Calculated properties

| formula | symmetry | case | theory | remark | result | experiment |
|---|---|---|---|---|---|---|
| ScGe2InTe5 | P3m1 | under an applied pressure of 2 GPa | rev-vdW-DF2 | - | average volume per atom 27.7 A^3/atom | - |
| CdI2-type stannic selenide | - | - | PBE+D3(BJ) | - | cell parameter a 3.835 Å; cell length c 6.000 Å; D_calc 6.013 g/cm3; mean nearest-neighbour distance 2.727 Å | a = 3.799 Å (CdI2 type (C6)), density = 6.01 g/cm³ (trigonal) |
| ordered Hf0.5Ti0.5Mo | P2/m | - | PBE+SOC | - | density of states within about 0.2 eV of the Fermi energy 1.084 states/eV per atom | - |
| In4P3As | Cm | - | PBEsol | - | cell parameter a 13.91 Å; length of lattice vector b 4.197 Å; cell length c 7.262 Å; D_calc 4.989 g/cm3; mean nearest-neighbour distance 2.555 Å; conventional unit cell angle β 100.1 ° | - |
| AlGa3In2N6 | Cm | -0.75% biaxial strain parallel to (100) | PBEsol | - | computed bandgap 0.61 eV | - |
| PbVCSn | P3m1 | - | rev-vdW-DF2 | - | density of states within about 0.4 eV of the Fermi energy 0.648 states/eV per atom | - |
| NiCo2Mn | Pmm2 | - | PBE | - | average volume per atom 11.1 A^3/atom | - |
| HfSi5Ge6 | C2 | - | SevenNet-l3i5 (machine-learned potential) | - | frequency of the lowest Γ-point optical mode (negative values denote imaginary frequencies) 43.16 cm^-1 | - |
| h-boron nitride | P6_3/mmc | uniaxial strain ε = -3% along [1-100] | GW (G0W0 from PBE) | - | computed bandgap 5.17 eV | unstrained BN (h-BN, P63/mmc): band gap = 5.97 eV (approximate) |
| NiPtFe2 | P2/m | uniaxial strain ε = +3% along [010] | PBE | - | cell parameter a 4.409 Å; length of lattice vector b 2.743 Å; cell length c 4.464 Å; D_calc 11.76 g/cm3; mean nearest-neighbour distance 2.596 Å; minimum first-shell distance around Ni 2.596 Å | - |
| ordered In1.5Al0.5NSb | Pmm2 | under uniaxial strain of -2.4% in the [010] direction, other dimensions fixed | PW91 | - | density of states within about 0.2 eV of the Fermi energy 0.353 states/eV per atom | - |
| ordered MoSe1.5Te0.5 | P3m1 | - | WC | - | computed bandgap 0.53 eV | MoSe1.5Te0.5 (alloy, P63/mmc): optical gap = 1.42 eV (1 layer, photoluminescence peak) |
| SnS2 | - | sheet | PBE | - | ionization potential (IP) 6.81 eV | - |
| ordered Sc0.5Al0.5N | Cm | under uniaxial strain of +3% in the [001] direction, other dimensions fixed | PBE | - | computed direct gap Eg,dir 3.174 eV | - |
| Al4B4N4As3P | P-6m2 | +3% biaxial strain parallel to (0001) | r²SCAN+D3(BJ)-ATM | - | average volume per atom 16.5 A^3/atom | - |
| layered perovskite distrontium titanate | - | -1% biaxial strain parallel to (110) | LAK | doubtful | harmonic average of the effective mass of holes over crystal directions 1.544 m0 | - |
| Ga5In5CoLa2 | I-4m2 | ε_biax = +1% in the (100) plane, all other strains zero | r2SCAN | - | density of states within about 0.4 eV of the Fermi energy 0.310 states/eV per atom; energy difference ΔE with respect to the unstrained lattice 1.656 meV/atom; mean in-plane stress σ∥ (positive = tensile) 1.113 GPa | - |
| BaCaHf2O6 | P4mm | - | SCAN | - | CBM effective mass 0.57 m0 | - |
| elemental ruthenium | Fm-3m | - | MACE-MPA-0 (machine-learned potential) | - | K0 322 GPa | Ru (hexagonal, P63/mmc): bulk modulus = 321 GPa |
| TiZrN2O | Cm | under an applied pressure of 5 GPa | CHGNet 0.3.0 (machine-learned potential) | - | average volume per atom 11.0 A^3/atom | - |
| SnPSe3 | C2/m | - | rev-vdW-DF2 | - | cell parameter a 6.887 Å; length of lattice vector b 12.16 Å; cell length c 7.127 Å; D_calc 4.530 g/cm3; mean nearest-neighbour distance 2.382 Å; conventional unit cell angle β 108.3 ° | SnPSe3 (phase not stated): density = 5.08 g/cm³ (monoclinic) |
| silicon(IV) oxide | P6_322 | ε_biax = +2.4% in the (0001) plane, all other strains zero | HSE06@PBE | - | computed direct gap Eg,dir 7.177 eV | unstrained SiO2 (P42/mnm): optical gap = 8.75 eV (single crystal, 290 K, optical absorption threshold) |
| indium(II) sulfide | P6_3/mmc | - | r²SCAN+D3(BJ) | - | computed direct gap Eg,dir 1.250 eV | InS (β, orthorhombic): smallest direct gap = 2.58 eV |
| RuTiO3 | Cc | - | r2SCAN | - | shortest distance between ruthenium and a neighbouring atom 2.049 Å | - |